Calculated properties

- MgCd2Hg3Se6 (P3m1), +3% uniaxial strain along [1-100]: HSE06 hybrid DFT (remark: doubtful: the step to a band edge, which was taken from another method's bands, may not hold here) calculated smallest direct gap 0.558 eV
- chalcopyrite-type LiPN2: HSE06@PBE calculated smallest direct gap 5.965 eV
- matlockite-type SrFCl (P4/nmm): GW (G₀W₀@PBE) calculated smallest direct gap 8.602 eV
- ordered Mo0.5W0.5S2 (P-3m1, #164): optB88-vdW calculated smallest direct gap 1.564 eV; vs experiment: Mo0.5W0.5S2 (alloy, P63/mmc): smallest direct gap 1.86 eV (300 K, A exciton transition energy, exciton binding not added)
- quartz (SiO2) (P3221, #154): HSEsol calculated smallest direct gap 7.877 eV; vs experiment: SiO2 (P42/mnm): optical gap 8.75 eV (single crystal, 290 K, optical absorption threshold)
- rock-salt CdS: DFT (PBE) calculated smallest direct gap 1.614 eV; vs experiment: CdS (wurtzite, P63mc): band gap 2.42 eV (at Γ)
- Cs2NaYCl6 (Fm-3m): r2SCAN meta-GGA calculated smallest direct gap 5.653 eV
- Cu2V2O7 (C2/m, #12), shear strain of +3.38% between the [100] and [010] directions: DFT (PBE) calculated smallest direct gap 0.800 eV
- Y2O3 (P-3m1, #164), same cell size and shape as La2O3: PBE0 calculated smallest direct gap 5.723 eV; vs experiment: unstrained Y2O3 (Ia-3): band gap 5.7 eV
- half-Heusler NbRuSb: GW (G₀W₀@PBE) calculated smallest direct gap 1.729 eV
- Sn3GeS4Se4 (P-3m1): GW (G₀W₀@PBE) calculated smallest direct gap 1.217 eV
- Y2Cl3Br3 (Pm): HSE06 hybrid DFT calculated smallest direct gap 4.527 eV
- WN2 (Fd-3m), +3% uniaxial strain along [001]: DFT (PBE) calculated smallest direct gap 0.658 eV
- BaCd2P2 (P-3m1), -2.4% biaxial strain in the (0001) plane: HSE06@PBE calculated smallest direct gap 1.393 eV; vs experiment: unstrained BaCd2P2 (P-3m1): band gap 1.51 eV (extrapolated with Varshni's formula, for 0 K, by photoluminescence)
- LaYO3 (P3m1), -2.25% uniaxial strain along [1-100], other dimensions held: PBE0 calculated smallest direct gap 6.818 eV
- ordered YSc0.5In0.5N2 (I-4m2, #119), +4.5% (001) biaxial strain, out-of-plane dimension fixed: HSE06 hybrid DFT calculated smallest direct gap 1.882 eV
- Ba2PCl (R-3m, #166), +1.6% [11-20] uniaxial strain, lateral dimensions fixed: DFT (PBEsol) calculated smallest direct gap 1.069 eV
- NaLiTaVO6 (R3): DFT (PBE) calculated smallest direct gap 2.275 eV
- Ga2AlP2As (P3m1, #156): GW (G₀W₀@PBE) calculated smallest direct gap 2.353 eV
- TiSiO4 (P2), +1.5% uniaxial strain along [010]: r2SCAN meta-GGA calculated smallest direct gap 4.471 eV
- B20 OsSi, +2% (111) biaxial strain, out-of-plane dimension fixed: B3LYP calculated smallest direct gap 1.590 eV; vs experiment: unstrained OsSi (P213): band gap 0.34 eV (direct)
- dolomite-type Mg0.5Cd0.5CO3 (R-3, #148), shear strain of +5.4% between the [1-100] and [0001] directions: HSE06@PBE calculated smallest direct gap 6.027 eV
- ordered ZnS0.5Se0.5 (P-4m2, #115): MS2 calculated smallest direct gap 2.007 eV
- zinc-blende CdTe (F-43m), +3% biaxial strain in the (111) plane: HSE06 hybrid DFT calculated smallest direct gap 1.149 eV; vs experiment: unstrained CdTe (cubic, F-43m): band gap 1.45 eV
- Mo2SeTe3 (P3m1): GW (G₀W₀@LDA) (remark: doubtful) calculated smallest direct gap 1.112 eV
- InF3 (Pm-3m, #221), same cell size and shape as ScF3: GW (G₀W₀@PBE) calculated smallest direct gap 8.938 eV; vs experiment: unstrained InF3 (R-3c): band gap 8.2 eV
- AgBiO2 (P4mm, #99), same cell size and shape as AuBiO2: r2SCAN meta-GGA calculated smallest direct gap 0.775 eV
- InGaZnO4 (R3m, #160), biaxially strained by +2% in the (0001) plane: DFT (PBE) calculated smallest direct gap 1.341 eV; vs experiment: unstrained InGaZnO4 (R-3m): band gap 3.27 eV (powder, optical gap)
- ScY3O6 (R3, #146): PBEsol0 calculated smallest direct gap 6.930 eV
- rhombohedral BiFeO3, biaxially strained by +3% in the (0001) plane: HSE06 hybrid DFT calculated smallest direct gap 3.297 eV, largest spin moment on one atom 4.120 μB; vs experiment: BiFeO3 (R3c): ordered moment 3.9 μB (for Fe, give or take 0.2, including the spin that spreads onto neighbouring oxygen, at 5 K, by inelastic neutron scattering, on a single crystal)
- gamma-TeO2, uniaxial strain ∥ [100]: +2.4%: PBE+D3(BJ) calculated smallest direct gap 3.130 eV; vs experiment: unstrained TeO2 (alpha-TeO2 (paratellurite), P41212): smallest direct gap 3.79 eV (powder, diffuse reflectance spectroscopy)
- Ca3In2As4 (Pnnm, #58): PBE0@PBE calculated smallest direct gap 1.444 eV